Simulation summary

## Nd2SbO2 (space group I4/mmm)
DFT-PBE results
remark: doubtful: the run may have ended in a false, metastable or unconverged electronic or spin state
near-Fermi-level density of states (DOS, window half-width ≈ 0.2 eV): 2.868 states/eV per atom
spin polarisation near the Fermi level: 94.26 %
largest single-site spin moment (m<sub>max</sub>): 2.898 μB

## α-quartz-type gallium(III) arsenate, biaxially strained by +3% in the (11-20) plane
DFT-PBE results
strain along the (11-20) plane normal: -2.235 %

## trigonal Mg<sub>3</sub>P<sub>2</sub> (trimagnesium diphosphide) (space group No. 164)
DFT (LDA) results
electron band mass: 0.33 mₑ

## monoclinic La<sub>4</sub>O<sub>4</sub>S<sub>3</sub>Te (space group No. 8), biaxially strained by -1% in the (100) plane
DFT-PBE results
average volume per atom: 20.5 A^3/atom

## rhombohedral AlGaO<sub>3</sub> (space group No. 160)
MACE-MPA-0 (machine-learned potential) results
average volume per atom: 9.8 A^3/atom

## monoclinic B<sub>4</sub>CoMn<sub>3</sub> (space group No. 6)
PET-OMat-S (machine-learned potential) results
VRH shear modulus G: 158.2 GPa
polycrystalline Young's modulus (Hill): 391.5 GPa
Voigt-Reuss-Hill Poisson ratio ν<sub>VRH</sub>: 0.237
longitudinal sound velocity v<sub>l</sub> (polycrystalline): 8.248 km/s
transverse acoustic velocity v<sub>T</sub> in polycrystalline form: 4.840 km/s
Θ<sub>D</sub> (elastic): 792.0 K

## TaWMoP3 (space group P3m1)
DFT-PBEsol results
lattice parameter a: 3.228 angstrom
unit-cell edge length c: 9.697 angstrom
density ρ: 10.51 g/cc
average nearest-neighbour interatomic distance: 2.456 angstrom

## trigonal ordered AlSe<sub>0.625</sub>S<sub>0.375</sub> (space group No. 156)
r²SCAN+D3(BJ) results
density ρ: 3.095 g/cc
average nearest-neighbour interatomic distance: 2.392 angstrom
lattice parameter a: 3.673 angstrom
unit-cell edge length c: 32.45 angstrom
⟨d⟩ from the Al site to its 4 NNs: 2.438 angstrom

## hexagonal C<sub>2</sub>NbSi (space group No. 186)
PET-MAD-S 1.6 (machine-learned potential) results
lowest optical phonon frequency at Γ (imaginary shown as negative): 93.59 cm-1

## rhombohedral CaO<sub>6</sub>Sc<sub>2</sub>Zr (space group No. 146)
rigid-ion Morse (force field) results
lowest optical phonon frequency at Γ (imaginary shown as negative): 210.8 cm-1

## MnPSe3 (space group C2/m)
DFT-HSE06 results
net magnetization: 0.00 μB/atom

## W2MoS3Se3 (space group Cm), +1.6% biaxial strain in the (001) plane
HSE06@PBE results
calculated minimum direct band gap: 2.098 eV

## orthorhombic Co<sub>2</sub>Fe<sub>2</sub>NiPt (space group No. 38)
vdW-DF results
near-Fermi-level density of states (DOS, window half-width ≈ 0.4 eV): 0.937 states/eV per atom
spin polarisation near the Fermi level: -59.75 %
largest single-site spin moment (m<sub>max</sub>): 2.817 μB

## monoclinic NiCo<sub>2</sub>S<sub>4</sub> (nickel cobalt sulphide) (space group No. 12)
PET-OMat-S (machine-learned potential) results
average volume per atom: 14.1 A^3/atom

## hexagonal InGaO3 (space group P63/mmc), at 6 GPa
DFT-PBEsol results
remark: without LO-TO splitting
highest-frequency Γ mode without LO–TO splitting: 681 cm-1

## rhombohedral ordered Mg<sub>0.5</sub>Zn<sub>0.5</sub>O (space group No. 160), biaxially strained by +1% in the (0001) plane
HSE06@PBE results
calculated E<sub>gap</sub>: 3.31 eV
observed: Mg0.5Zn0.5O (alloy): band gap = 4.5 eV (film, metastable solid solution)

## orthorhombic ordered Ge<sub>0.125</sub>Si<sub>0.875</sub> (space group No. 38), -0.5% axial strain in the [001] direction
CHGNet 0.3.0 (machine-learned potential) results
average volume per atom: 20.8 A^3/atom

## SrPbF4 (space group P4/nmm)
r²SCAN+D3(BJ) results
formation energy: -3.34 eV per atom

## willemite-II trisilicon tetranitride, biaxially strained by -0.5% in the (001) plane
DFT-PBEsol results
E(ε) − E(0): 0.544 meV atom⁻¹
mean in-plane stress σ<sub>∥</sub> (positive = tensile): -1.762 GPa

## monoclinic ordered In<sub>0.5</sub>Al<sub>0.5</sub>N (space group No. 8), -2.25% axial strain in the [010] direction
DFT-PBEsol results
longest Al–neighbour distance in the first coordination sphere: 1.960 angstrom
mean transverse strain ε<sub>trans</sub>: 0.612 %

## monoclinic ordered Ba<sub>0.5</sub>Sr<sub>0.5</sub>TiO<sub>3</sub> (space group No. 6)
vdW-DF-C09 results
electron band mass: 0.62 mₑ

## ZrS2 (space group P21/c)
r²SCANh results
calculated minimum direct band gap: 1.739 eV

## monoclinic ordered ZrTa<sub>0.5</sub>Nb<sub>0.5</sub>N<sub>2</sub> (space group No. 10), at a pressure of 8 GPa
DFT-PBE results
near-Fermi-level density of states (DOS, window half-width ≈ 0.2 eV): 0.354 states/eV per atom

## cubic MnO<sub>4</sub>Pt<sub>2</sub> (space group No. 227)
DFT-r2SCAN results
largest single-site spin moment (m<sub>max</sub>): 4.380 μB

## hexagonal ordered Ta<sub>0.5</sub>Nb<sub>0.5</sub>N (space group No. 187), +4.5% [11-20] uniaxial strain, lateral dimensions fixed
DFT-PBE results
calculated E<sub>gap</sub>: 0.00 eV

## orthorhombic CdPbS<sub>2</sub> (space group No. 31)
DFT-PBEsol results
average volume per atom: 23.6 A^3/atom

## tetragonal KO<sub>8</sub>Rb<sub>2</sub>V (space group No. 121)
DFT-r2SCAN results
electron band mass: 4.22 mₑ

## rhombohedral CoCu<sub>2</sub>F<sub>6</sub>Ni (space group No. 148)
PBE+U results
largest single-site spin moment (m<sub>max</sub>): 2.770 μB

## tetragonal Hf<sub>2</sub>NbS<sub>8</sub>Zr (space group No. 115)
DFT-PBE results
average volume per atom: 20.1 A^3/atom

## Ni (nickel)
DFT-PBE results
near-Fermi-level density of states (DOS, window half-width ≈ 0.2 eV): 1.707 states/eV per atom
mean carrier speed at the Fermi energy: 2.746 10⁵ m/s
spin polarisation near the Fermi level: -79.55 %
VRH shear modulus G: 92.84 GPa
polycrystalline Young's modulus (Hill): 240.6 GPa
C11: 274.0 GPa
observed: shear modulus = 76 GPa (typical value), Young's modulus = 206 GPa (purity >98%), C11 = 245 GPa (fcc)

## double perovskite Ba<sub>2</sub>FeO<sub>6</sub>W (space group No. 225)
DFT-PBE results
near-Fermi-level density of states (DOS, window half-width ≈ 0.2 eV): 0.220 states/eV per atom
spin polarisation near the Fermi level: -100 %
largest single-site spin moment (m<sub>max</sub>): 3.824 μB
observed: Ba2FeO6W (I4/m): ordered moment = 3.49 μB (for Fe, 10 K, neutron powder diffraction)

## β-iron monoboride (space group No. 62), biaxially strained by +2.4% in the (100) plane
DFT-PBE results
net magnetization: 0.56 μB/atom
observed: unstrained FeB (Pnma): saturation moment per atom = 0.56 μB (extrapolated to 0 K)